Measurements on Zr2CS (P63/mmc) find a band gap of 0 eV (211 MAX phase, hexagonal, metallic, no gap).
Task: estimate the HSE03 result for Zr2CS MAX phase (space group #194).
Answer: calculated electronic band gap 0.00 eV

Q: What does HSE give for Sb3Al2P3As2 (space group #44)?
A: The mean density of states in a window of roughly ±0.2 eV centred on E_F is 0.216 states/eV per atom.

Task: estimate the MS1 result for Zr3Pd4As4 (space group #121).
Answer: electron band mass 0.40 m_e

When unstrained CuAlO2 (R-3m) is measured, the static permittivity is 9.3 (single crystal, in the basal plane, infrared reflectance and fringe fit).
Q: What does GGA-PBEsol give for delafossite CuAlO2 (space group #166) (+2% isotropic strain within the (10-10) plane)?
A: The static k value is 9.8.

Task: estimate the PBEsol+DMFT result for WMnFeAl (space group #216).
Answer: largest persistent d-electron local moment in the paramagnet 0.104 μB, maximum short-time (τ = 0) d-shell moment 1.777 μB and m*/m_band 1.232

Task: estimate the HSE03 result for Cu2Zn3 (space group P-3m1).
Answer: mean density of states in a window of roughly ±0.2 eV centred on E_F 0.318 states/eV per atom

Task: estimate the GGA-PBEsol result for Ti3N4 (space group R-3m).
Answer: C44 109.0 GPa, Poisson's ratio from the Hill-averaged bulk and shear moduli 0.362, speed of sound (longitudinal, polycrystalline) 8.210 km/s, v_t (polycrystal) 3.816 km/s and elastic-constant Debye temperature T_D 600.2 K

Q: What does r2SCAN+D3(BJ) give for GaCl2I (space group #2)?
A: The lowest optical phonon frequency at Γ (imaginary shown as negative) is 35.36 cm-1.

Task: estimate the r²SCAN result for Ca2MgN6C6O6 (space group #148).
Answer: static k value 10.4

Task: estimate the HISS result for LuCu4In (space group #216) (+3.6% isotropic strain within the (001) plane).
Answer: lowest optical phonon frequency at Γ (imaginary shown as negative) 97.36 cm-1

Q: What does r²SCAN give for Ta4Ga2CN (space group #164) (cell parameters taken from Ta4Al2CN)?
A: The ρ(300 K) is 25.4 μΩ-cm.

Q: What does r2SCAN+SOC give for Mg2YFe2 (space group I4/mmm)?
A: The net magnetic moment μ is 0.82 Bohr magnetons per atom.